Calculated properties

According to MACE-MPA-0 (machine-learned potential), Pd10ZnCd (C2/m) has an incompressibility of 143 GPa.

At the r2SCAN level, PdCuS2 (Pmna) shows an average DOS within approximately ±0.2 eV of the Fermi level of 0.280 states/eV per atom.

According to r2SCAN, MgCdZn2S4 (P-42m) (+2% biaxial strain in the (001) plane, other dimensions held) has a strain energy E_s of 7.522 meV atom⁻¹ and an average in-plane stress (σ_xx + σ_yy)/2 (tensile > 0) of 2.661 GPa.

At the PET-OMAD-S (machine-learned potential) level, Ba2ScSbO6 (Fm-3m) (+1.5% biaxial strain in the (001) plane) shows an atomic volume of 14 Å3/atom.

According to SevenNet-l3i5 (machine-learned potential), AuVS2 (R-3m) (remark: without LO-TO splitting) has a top zone-centre optical mode of 373 cm-1.

At the WC level, Mg2C3 (C2/m) shows a lowest zone-centre optic mode frequency (negative when imaginary) of 226.3 cm-1.

According to PBEsol, CoNi2Ge3 (P4/mmm) (remark: without LO-TO splitting) has a top zone-centre optical mode of 199 cm-1.

According to r2SCAN, OsAgO4 (I-4) (remark: doubtful: it relaxed to a cell whose proportions differ from the given one's by over 8%) has a net magnetic moment μ of 0.2 μ_B/atom.

At the HSE06+D3 level, trigonal Se (P3121) (-1.5% biaxial strain in the (10-10) plane) shows a theoretical minimum direct energy gap of 2.581 eV. In experiments on unstrained Se (P3221), the smallest direct gap is 1.95 eV (at an unstated temperature).

According to HSE06, In3PtSn8 (Pm-3m) has an elastic stiffness constant C11 of 78.80 GPa, an elastic stiffness constant C12 of 37.03 GPa and an elastic stiffness constant C44 of -2.77 GPa.

According to PBEsol, B5N3PAs (Imm2) has a formation energy of -0.4 eV per atom.

According to MACE-MPA-0 (machine-learned potential), NiAg5 (Cmmm) (+1.5% biaxial strain in the (001) plane, other dimensions held) has a lowest zone-centre optic mode frequency (negative when imaginary) of 78.57 cm-1.

According to WC, MgLu2Al7 (P-4m2) (remark: doubtful) has an average DOS within approximately ±0.2 eV of the Fermi level of 0.377 states/eV per atom.

According to mBEEF, Ca2GaSi3 (Pmm2) has a formation energy of -0.3 eV per atom.

At the PBEsol level, Ag2AuCu5 (Cmmm) shows a theoretical band-gap energy of 0.0 eV.

According to r2SCAN, Ca3Zn3BiAs2H3 (R3) (on the lattice of Ca3Zn3BiSb2H3) (remark: doubtful) has a static relative permittivity of 28.

At the PBEsol level, Pb6SSe5 (C2/m) shows an atomic volume of 28 Å3/atom.

According to PET-MAD-S 1.6 (machine-learned potential), Mg7In (P-6m2) has a formation energy of -0.1 eV per atom.

According to PET-OMat-S (machine-learned potential), K2Pt3Se4 (Fmmm) has an atomic volume of 28 Å3/atom.

At the r2SCAN level, Cu3V2O8 (P-1) (remark: without LO-TO splitting) shows a top zone-centre optical mode of 899 cm-1.

At the r2SCAN+D3(BJ) level, La3HF2Cl6 (Cm) shows an atomic volume of 24 Å3/atom.

According to BEEF-vdW, MgHf3N4 (Pm-3m) has a theoretical band-gap energy of 0.0 eV.

At the PBEsol level, Ti2Ru3Sn (P-3m1) shows an atomic volume of 15 Å3/atom.

According to r2SCAN, Mg2Zn2SSe3 (P3m1) (+1% uniaxial strain along [11-20]) has an atomic volume of 24 Å3/atom.

According to WC, Sr2AuGe (Amm2) (remark: doubtful: it includes the strain energy of another functional's geometry) has a formation energy of -0.6 eV per atom.

At the HSE06 level, Nb5Mn (P4/mmm) shows an atomic volume of 17 Å3/atom.

According to LDA, InGa2AlAsSb3 (Cm) has a longitudinal sound speed in the polycrystalline material of 4.316 km s⁻¹, an aggregate shear-wave velocity V_S of 2.455 km s⁻¹ and a θ_D^el of 268.2 K.

According to EAM (force field), WPt2 (Immm) (+1% biaxial strain in the (001) plane) has an atomic volume of 16 Å3/atom.

At the vdW-DF3-opt1 level, Ga2AlN3 (P3m1) (+1% uniaxial strain along [0001]) shows a theoretical band-gap energy of 2.2 eV. In experiments on Ga2AlN3 (alloy, P63mc), the band gap is 4.09 eV (film, photoluminescence peak).

At the EV93 level, CoBi2O6 (P-31m) shows a net magnetic moment μ of 0.3 μ_B/atom.

According to r2SCAN, CsGaS2 (C2) (remark: without LO-TO splitting) has a top zone-centre optical mode of 395 cm-1.

According to PBEsol, CdZn3Se3Te (P3m1) (-0.75% uniaxial strain along [11-20]) (remark: without LO-TO splitting) has a top zone-centre optical mode of 222 cm-1.